How well do first-principles methods describe Yb(OH)2Cl (Pnma)?

Volume: measured: 11.65 Å³/atom (140 K, diffraction) | calculated: r²SCAN+rVV10 11.29 Å³/atom